DFT results

compound & space group & case & functional & calculated band gap [eV] & measured \\
\hline
intermetallic Au$_{3}$In$_{2}$Bi & C2/m, no. 12 & - & WC & 0.00 & - \\
lanthanum scandate (LaScO$_{3}$) & P2/m, no. 10 & - & HSEsol & 4.27 & LaScO3 (Pnma): band gap = 6.0 eV (onset of optical conductivity) \\
AgO$_{6}$Si$_{2}$Y & P4/mmm, no. 123 & under 4 GPa pressure & HSE06@PBE & 4.79 & - \\
bismuth oxybromide (BiOBr) & Pnma, no. 62 & +0.75% isotropic strain within the (001) plane & HSEsol & 3.58 & unstrained BiOBr (P4/nmm): band gap = 2.83 eV (powder, diffuse reflectance) \\